Simulation summary

ordered TiS₁.₅Se₀.₅, two-dimensional structure, on the lattice of Hf2S3Se by HSE06 (remark: doubtful: the cells may differ in a second way, such as a distortion that only some of them made, so their differences needn't come from the stated change) -> calculated smallest direct gap 1.370 eV
HfPbO4 (space group Cmmm) by HSE06@PBE -> calculated smallest direct gap 2.248 eV
MgI₂ (space group P4₂/nmc) by HSE06 -> calculated smallest direct gap 4.348 eV
rock-salt ZnO (space group Fm-3m), -3% biaxial strain in the (110) plane, other dimensions held by HSE06@PBE -> calculated smallest direct gap 3.810 eV; vs experiment: unstrained ZnO (P63mc): band gap 3.3 eV (298 K)
In₅GaAs₆ (space group P31m) by mBJ -> calculated smallest direct gap 0.665 eV
Ga2InB3N6 (space group P3m1) by HSE06 -> calculated smallest direct gap 1.525 eV
ordered Sc₀.₅Ga₀.₅N (space group R3̄m) by PBEsol -> calculated smallest direct gap 2.823 eV
ZrSiO₄ (space group R3̄m) by HSE06@PBE -> calculated smallest direct gap 5.501 eV
InB2N3 (space group C2/m) by HSEsol -> calculated smallest direct gap 1.149 eV
TiS₂ (space group P3̄m1), on the lattice of TiSe2 by HSE06 -> calculated smallest direct gap 1.222 eV
SrTiO₃ (space group Pm3̄m), at 20 GPa by HSE06 -> calculated smallest direct gap 3.776 eV; vs experiment: SrTiO3 (cubic perovskite, Pm-3m) at ambient pressure: smallest direct gap 3.77 eV (single crystal, 300 K, spectroscopic ellipsometry)
GaAl4P5 (space group Cm), -2% biaxial strain in the (001) plane by PBE+D3(BJ) -> calculated smallest direct gap 2.121 eV
AlNbO4 (space group P-4m2), on the lattice of GaNbO4 by HSE06 -> calculated smallest direct gap 3.571 eV
Na₂MgF₄ (space group I4/mmm) by HSE06@PBE -> calculated smallest direct gap 8.286 eV
rhombohedral RbGeI3 (space group R3m) by HSEsol -> calculated smallest direct gap 0.533 eV
CsCl-type TlI (space group Pm3̄m) by HSE06 -> calculated smallest direct gap 2.403 eV; vs experiment: TlI (Cmcm): band gap 2.79 eV